Q: What does HSE06 give for half-Heusler MnPtSb?
A: The maximum atom-resolved spin moment is 4.311 Bohr magnetons.
Experimentally, it has an ordered moment of 4.02 μB (for Mn, XMCD sum rules).

Q: What does PET-OMat-S+D3(BJ) (machine-learned potential) give for Cd4SSeTe2 (Pm)?
A: The bulk modulus B is 46 GPa.